{"formula": "Ge1 Hg1 Mn2 O6", "sg": "R3, No. 146", "xc": "HSE", "remark": "doubtful: it includes the strain energy of another functional's geometry", "formation energy from the elements [eV per atom]": -1.5}
{"formula": "B1 Ga4 P5", "sg": "R3m, No. 160", "xc": "HSE", "formation energy from the elements [eV per atom]": -0.3}
{"formula": "Au8 Li1", "sg": "I4/mmm, No. 139", "xc": "HSE", "formation energy from the elements [eV per atom]": -0.2}
{"formula": "Co1 Ni3 Si5 V3", "sg": "R3m, No. 160", "xc": "r²SCAN", "remark": "doubtful: it includes the strain energy of another functional's geometry", "formation energy from the elements [eV per atom]": -0.3}
{"formula": "B2 CuTi", "sg": "Pm3̄m, No. 221", "xc": "MACE-MPA-0 (machine-learned potential)", "formation energy from the elements [eV per atom]": 0.0, "experimental value": "CuTi (P4/nmm): formation enthalpy -0.115 eV/atom (powder, calorimetry)"}
{"formula": "InAlS2", "sg": "C2/m", "xc": "HSE", "remark": "doubtful: it includes the strain energy of another functional's geometry", "formation energy from the elements [eV per atom]": -0.9}
{"formula": "Cr1 Ta1 Ti1", "sg": "Imma, No. 74", "xc": "RPA@r²SCAN", "formation energy from the elements [eV per atom]": 0.0}
{"formula": "Co1 Ni2 Sn1", "sg": "F4̄3m, No. 216", "xc": "rev-vdW-DF2", "remark": "doubtful: it includes the strain energy of another functional's geometry", "formation energy from the elements [eV per atom]": 0.0}